How well do first-principles methods describe Cu4Mo5O17 (P-1)?

### Volume
| source | value | notes |
|---|---|---|
| experiment | 12.15 Å³/atom | diffraction |
| HSEsol | 11.88 Å³/atom | calculated |
| DFT-HSE06 | 12.44 Å³/atom | calculated |
| r2SCAN+U+rVV10 | 11.97 Å³/atom | calculated |
| DFT-r2SCAN | 12.01 Å³/atom | calculated |
| r2SCAN+U | 12.22 Å³/atom | calculated |